[PBE0] C3S2 in Cmce, +3% shear strain between [100] and [010]: calculated VBM–CBM gap = 3.55 eV
[r2SCAN meta-GGA] tetragonal C3Ge4Si in No. 121, under biaxial strain of +4.5% in the (100) plane, other dimensions fixed: calculated VBM–CBM gap = 0.35 eV
[r2SCAN meta-GGA] rhombohedral Hg3Se3Te4Zn4 in No. 160, (0001)-plane biaxial strain: +1%: calculated VBM–CBM gap = 0.00 eV
[vdW-DF2] triclinic ordered AlSeBr0.25Cl0.25I0.5 in No. 1: calculated VBM–CBM gap = 1.81 eV
[r2SCAN meta-GGA] Zn3AsCl2Br in Pm: calculated VBM–CBM gap = 1.61 eV
[optPBE-vdW] ZnN6 in C2, -3% biaxial strain in the (001) plane: calculated VBM–CBM gap = 3.56 eV
[HSE06+D3] monoclinic arsenic dioxide (AsO2) in No. 12: calculated VBM–CBM gap = 3.76 eV
[mBJ] Al4PAsSb2 in Cm, -3% uniaxial strain along [001]: calculated VBM–CBM gap = 1.49 eV
[GW (G0W0@r2SCAN)] orthorhombic As4BGa4P in No. 44, under biaxial strain of +2% in the (100) plane, other dimensions fixed: calculated VBM–CBM gap = 0.90 eV
[HISS] triclinic C10H10Br2N2 in No. 2: calculated VBM–CBM gap = 2.53 eV
[M06-HF] cubic C4HfSi3 in No. 215, Imm2 ordering, 50% unlike pairs: calculated VBM–CBM gap = 7.17 eV
[r2SCAN+SOC] tetragonal La2Sn3Zn5 in No. 115: calculated VBM–CBM gap = 0.00 eV
[HSE06 hybrid DFT] orthorhombic MoSi4Ti3 in No. 47, (001)-plane biaxial strain: +3%: calculated VBM–CBM gap = 0.00 eV
[vdW-DF-C09] monoclinic ordered In0.5Ga0.5S0.25Se0.75 in No. 6, (001)-plane biaxial strain: -2.4%: calculated VBM–CBM gap = 1.25 eV
[SCC-DFTB (tight binding)] Ag5Si in Amm2, +3% uniaxial strain along [100], other dimensions held: calculated VBM–CBM gap = 0.00 eV
[r2SCANh] orthorhombic AlCuGaLiSe4 in No. 40: calculated VBM–CBM gap = 1.51 eV
[r2SCANh] orthorhombic MgPSbSn in No. 24, using the MgSnPAs cell parameters: calculated VBM–CBM gap = 1.34 eV
[PBEsol+DMFT] rhombohedral AlCo4Mn2Si in No. 166: calculated VBM–CBM gap = 0.00 eV
[HSE06 hybrid DFT] hexagonal CaGeMg in No. 189, ε_[0001] = +1.6%, uniaxial: calculated VBM–CBM gap = 0.21 eV
[r2SCAN+rVV10] trigonal GaN6Sc4Y in No. 156: calculated VBM–CBM gap = 0.62 eV
[SCAN] rhombohedral silver arsenate (Ag3AsO4) in No. 161, ε_[11-20] = -1%, uniaxial: calculated VBM–CBM gap = 0.26 eV; vs measured: unstrained Ag3AsO4 (P-43n): band gap 1.55 eV (powder, diffuse reflectance)
[HSE06 hybrid DFT] LaNbCo4 in F-43m: calculated VBM–CBM gap = 0.00 eV
[DD-RSH-CAM] BaCa3Se4 in Cmmm: calculated VBM–CBM gap = 3.36 eV
[DFT (PBEsol)] cubic Cs2F6Pd in No. 225: calculated VBM–CBM gap = 2.26 eV
[N12-SX] tetragonal BGa2InN4 in No. 115: calculated VBM–CBM gap = 2.51 eV
[r2SCAN meta-GGA] TiCo2Sn in P4/mmm, -0.5% biaxial strain in the (001) plane: calculated VBM–CBM gap = 0.00 eV
[DFT-LDA] Mg8SeTe7 in Pmm2, +4.5% uniaxial strain along [010], other dimensions held: calculated VBM–CBM gap = 1.65 eV
[HSE06 hybrid DFT] orthorhombic AsBa2Li3Sb2Sr in No. 38: calculated VBM–CBM gap = 1.47 eV
[HSE06 hybrid DFT] cubic ordered Hf0.5Zr0.5Fe2 in No. 216, +2% uniaxial deformation along [001], cell otherwise fixed: calculated VBM–CBM gap = 0.00 eV
[HSE06 hybrid DFT] trigonal ordered Ba1.5Ca0.5PbO4 in No. 164: calculated VBM–CBM gap = 3.40 eV
[HSE06+D3] monoclinic C9H3Cl2NO2S in No. 15, pressurized to 3 GPa: calculated VBM–CBM gap = 3.67 eV
[BEEF-vdW] trigonal In2Mg2S3Te2 in No. 164: calculated VBM–CBM gap = 1.35 eV